LiHC2O2 [P-1] by r²SCAN+rVV10 => ΔH$_{f}$ -1.1 eV/atom
Ge$_{3}$Se$_{2}$S [Pnma, no. 62] by HSE06+D3 => ΔH$_{f}$ -0.3 eV/atom
I-Cu$_{2}$WS$_{4}$ [I$\bar{4}$2m, no. 121] by r²SCAN+rVV10 => ΔH$_{f}$ -0.5 eV/atom
Pb$_{7}$GaTi$_{8}$O$_{24}$ [P4mm, no. 99] by r2SCAN => ΔH$_{f}$ -2.5 eV/atom
Fe$_{2}$Co$_{3}$Si [P$\bar{3}$m1, no. 164] by r2SCAN => ΔH$_{f}$ -0.3 eV/atom
L21 ScAg$_{2}$In by r²SCAN+rVV10 => ΔH$_{f}$ -0.3 eV/atom
In2Ge2O7 [P21/c] by r²SCAN+rVV10 => ΔH$_{f}$ -1.9 eV/atom
Nb2BS [P63/mmc] by r²SCAN+D4 => ΔH$_{f}$ -1.1 eV/atom
In$_{2}$TeO$_{6}$ [P321, no. 150] by r²SCAN+rVV10 => ΔH$_{f}$ -1.6 eV/atom
Mg$_{3}$Au$_{6}$In [P2$_{1}$/m, no. 11] by r2SCAN => ΔH$_{f}$ -0.4 eV/atom
Li$_{2}$Ba$_{5}$W$_{3}$O$_{15}$ [P6$_{3}$mc, no. 186] by r2SCAN => ΔH$_{f}$ -2.9 eV/atom
PbCu$_{3}$O$_{6}$ [C2/m, no. 12] by r2SCAN => ΔH$_{f}$ -0.6 eV/atom
Rb2MoO4 [C2/m] by r²SCAN+rVV10 => ΔH$_{f}$ -2.3 eV/atom; vs experiment: formation enthalpy = -1493.7 kJ/mol
Ag$_{8}$Ir(BC$_{4}$N$_{4}$)$_{7}$(CN)$_{4}$ [P1, no. 1] by r2SCAN => ΔH$_{f}$ 0.3 eV/atom
Ge$_{2}$Ta$_{2}$O$_{7}$ [Cmc2$_{1}$, no. 36] by HSE06 => ΔH$_{f}$ -2.2 eV/atom
Ti2WIn [Fm-3m] by r2SCAN => ΔH$_{f}$ -0.1 eV/atom
Cs$_{3}$Pt$_{2}$Hg$_{7}$ [I4/mmm, no. 139] by r²SCAN+rVV10 => ΔH$_{f}$ -0.3 eV/atom
Hf$_{8}$C$_{5}$ [R$\bar{3}$m, no. 166] by r2SCAN => ΔH$_{f}$ -0.9 eV/atom
CuSe$_{2}$ [I$\bar{4}$2m, no. 121], NSP calculation by r²SCAN+rVV10 => ΔH$_{f}$ 0.0 eV/atom; vs experiment: CuSe2 (Pnnm): formation enthalpy = -43.1 kJ/mol (at 298 K, by calorimetry)
Cu$_{2}$BeSiTe$_{4}$ [I$\bar{4}$2m, no. 121] by r²SCAN+rVV10 => ΔH$_{f}$ -0.2 eV/atom
Ba$_{2}$FeNbO$_{6}$ [Fm$\bar{3}$m, no. 225] by r2SCAN => ΔH$_{f}$ -2.9 eV/atom
CeRu2CP [No. 63] by r²SCAN+rVV10 => ΔH$_{f}$ -0.7 eV/atom
AgCSO$_{3}$F$_{3}$ [R$\bar{3}$, no. 148] by r²SCAN+rVV10 => ΔH$_{f}$ -1.4 eV/atom
Zr$_{8}$O$_{2}$N$_{3}$ [C2/m, no. 12] by r2SCAN => ΔH$_{f}$ -1.8 eV/atom
GaCrSe3 [Pnma] by r2SCAN => ΔH$_{f}$ -0.8 eV/atom
Y8MnSc23O48 [P1] by r2SCAN => ΔH$_{f}$ -3.8 eV/atom
NaYOsH6 [F-43m] by r2SCAN => ΔH$_{f}$ -0.6 eV/atom
Ag$_{4}$SiO$_{4}$ [P4$_{2}$/n, no. 86] by r2SCAN => ΔH$_{f}$ -1.1 eV/atom
CdPSe$_{2}$S [C2/m, no. 12] by HSE06+D3 => ΔH$_{f}$ -0.4 eV/atom
Nd$_{4}$Cu$_{3}$Bi$_{8}$ [P$\bar{4}$m2, no. 115] by r²SCAN+rVV10 => ΔH$_{f}$ -0.6 eV/atom
Ni$_{3}$N [P6$_{3}$22, no. 182] by revTPSS => ΔH$_{f}$ 0.1 eV/atom
CaSn4Te5 [I4/m] by r2SCAN => ΔH$_{f}$ -0.6 eV/atom